orthorhombic NbTiGe (Pmmn, #59) by DFT-PBEsol -> energy of formation -0.56 eV per atom
bcc SF₆ (Im3̄m, #229), under an applied pressure of 2 GPa by rSCAN -> calculated band gap 7.44 eV
β-Sn (I4₁/amd, #141) by DFT (LDA) (remark: without LO-TO splitting) -> top optical phonon 130 cm⁻¹ [measured: highest zone-centre phonon = 132.5 cm⁻¹ (β-Sn, Γ5 mode, neutron scattering)]
Be2SnSiAs4 (I-4), +1.6% biaxial strain in the (110) plane, other dimensions held by DFT-HSE06 (remark: without LO-TO splitting) -> top optical phonon 530 cm⁻¹
monoclinic BiLuAgLiTe₄ (P2/m, #10) by DFT-r2SCAN -> volume 29.1 Å³ per atom
Cs2H2FI3 (Fmm2) by DFT-HSE06 (remark: without LO-TO splitting) -> top optical phonon 3413 cm⁻¹
MgRuRhSi (F-43m) by DFT (LDA) -> calculated band gap 0.00 eV
rhombohedral Al₂CaP₂ (R3̄m, #166) by DFT (LDA) -> volume 20.4 Å³ per atom
tetragonal Zn₂Ni₂La₄BC (I4/mmm, #139) by DFT-HSE06 -> calculated band gap 0.00 eV
tetragonal Ru₂ZrSi₂ (I4/mmm, #139) by PET-OMat-S (machine-learned potential) -> elastic constant C44 68.49 GPa, Poisson's ratio (Hill average) 0.316, longitudinal speed of sound in a polycrystal 6.258 km/s, transverse speed of sound in a polycrystal 3.243 km/s, elastic Debye temperature 431.6 K
monoclinic ZrHf₅C (Cm, #8) by DFT (LDA) -> calculated band gap 0.00 eV
tetragonal ZnMg₆O₇ (I4/mmm, #139), (110) biaxial strain, ε = +2.4% by PET-OMAD-S (machine-learned potential) -> energy relative to the unstrained cell 9.607 meV/atom, mean in-plane stress, positive in tension 6.347 GPa
KAuSe2 (P4/mbm) by PET-MAD-S 1.6 (machine-learned potential) -> volume 27.9 Å³ per atom [measured: volume = 27.16 Å³/atom (diffraction)]
trigonal Cd₃STe₂ (P3m1, #156) by DFT-r2SCAN -> density 5.439 g/cm³, mean distance to the nearest neighbour 2.690 Å, lattice constant a 4.476 Å, lattice constant c 10.99 Å, mean distance from the Cd site to its 4 nearest neighbours 2.748 Å
CuInSb (P3m1), on the lattice of AuInSb by MS2 -> density of states within about 0.2 eV of the Fermi level 0.460 states/eV per atom, mean Fermi velocity 9.538 10⁵ m/s
cubic GaLiGe (F4̄3m, #216), cell parameters taken from LiAlGe by DFT-r2SCAN -> mean distance to the nearest neighbour 2.585 Å, mean distance from the Ga site to its 4 nearest neighbours 2.585 Å
AuPbBi (F-43m), on the lattice of AuSnBi by DFT-r2SCAN -> calculated band gap 0.00 eV
MnAlSi (I4mm) by DFT-r2SCAN -> energy of formation -0.30 eV per atom
tetragonal In₃ZnBa (I4mm, #107) by DFT-r2SCAN -> lowest optical phonon at the zone centre (negative if imaginary) 52.59 cm⁻¹
trigonal CdLiNaO₂ (P3m1, #156) by r²SCAN+D4 (remark: doubtful: it includes the strain energy of another functional's geometry) -> energy of formation -1.56 eV per atom
monoclinic ThMgBr₆ (C2/m, #12) by PET-MAD-S 1.6+D3(BJ) (machine-learned potential) (remark: without LO-TO splitting) -> top optical phonon 248 cm⁻¹
orthorhombic ordered Cd₀.₅Mg₀.₅S₀.₇₅Se₀.₂₅ (Pmm2, #25) by DFT-r2SCAN -> lowest optical phonon at the zone centre (negative if imaginary) 46.34 cm⁻¹, mean electronic relative permittivity 4.692, long-wavelength refractive index (mean over directions) 2.166
monoclinic ordered YAgTe₀.₅S₀.₅Se (Cm, #8) by CAM-B3LYP (remark: doubtful: it includes the strain energy of another functional's geometry) -> energy of mixing from YAgSSe and YAgTeSe in the Cmm2 structure 6.396 meV/atom
rhombohedral Zn₃C (R3̄m, #166) by DFT-PBEsol -> bulk modulus 75 GPa
triclinic ordered Si₀.₅Ge₁.₅N₂O (P1, #1) by DFT-r2SCAN -> mean electron mass 0.37 electron masses
trigonal VReS₃Te (P3m1, #156) by DFT (LDA) -> density of states within about 0.2 eV of the Fermi level 0.898 states/eV per atom, spin polarisation near the Fermi level -16.92 %, largest spin moment on one atom 0.376 μB
AlB2-type TaB₂ by DFT-PBEsol -> energy of formation -0.71 eV per atom [measured: formation enthalpy = -52 kcal/mol, or -0.752 eV/atom (hexagonal)]
reidite-type HfSiO₄, (110) biaxial strain, ε = +1.2% by DFT-HSE06 -> calculated band gap 6.63 eV [measured: unstrained HfSiO4 (amorphous): band gap = 6.0 eV]
triclinic ordered MgSi₀.₂₅Ge₀.₇₅N₂ (P1, #1) by DFT-PBEsol -> energy of formation -0.82 eV per atom
monoclinic ordered ZnS₀.₂₅Te₀.₇₅ (Cm, #8) by DFT-PBEsol -> bulk modulus 55 GPa
tetragonal SnCd₂Ti (P4/mmm, #123) by DFT-HSE06 -> calculated band gap 0.00 eV
orthorhombic ordered Ta₀.₅Nb₀.₅Bi (Pmm2, #25), (010) biaxial strain, ε = +2% by DFT-PBEsol (remark: doubtful: it relaxed to a cell whose proportions differ from the given one's by over 8%) -> energy relative to the unstrained cell 4.992 meV/atom, mean in-plane stress, positive in tension 1.641 GPa